Simulation summary

monoclinic Ag$_2$GeS$_3$ (010) surface (P2$_1$/c), 9.7 Å film
functional: HSE
computed band gap: 2.6 eV
experiment: bulk Ag2GeS3 (Cmc21): band gap 2.04 eV (powder, UV-vis diffuse reflectance)

cubic Ba$_6$ScPbO$_2$ (Fm$\bar{3}$m)
functional: HSE
computed band gap: 0.0 eV